Calculated properties

## ordered SnSe1.25S0.75 in Cm
SCAN results
remark: doubtful: it includes the strain energy of another functional's geometry
E_form: -0.38 eV per atom

## Li2SiF6 in P-31m
optB86b-vdW results
volume per atom: 9.2 Å3/atom

## TlHg2AgTe4 in I-42m
r2SCAN meta-GGA results
calculated E_gap: 0.00 eV

## Li3P in Pm-3n
M06-HF results
calculated direct gap Eg,dir: 5.442 eV

## ZnSrLiF6 in P312
HSE06 hybrid DFT results
lowest zone-center optical phonon frequency (negative if imaginary): -395.4 cm^-1

## RuNbSi in P-6m2
r2SCAN meta-GGA results
remark: without LO-TO splitting
highest-frequency Γ mode without LO–TO splitting: 365 cm^-1

## NiCr2 in Fmmm
AM05 results
E_form: 0.05 eV per atom

## KAuSe2 in P4/mbm
r2SCAN meta-GGA results
volume per atom: 27.9 Å3/atom
lab value: volume 27.16 Å³/atom (diffraction)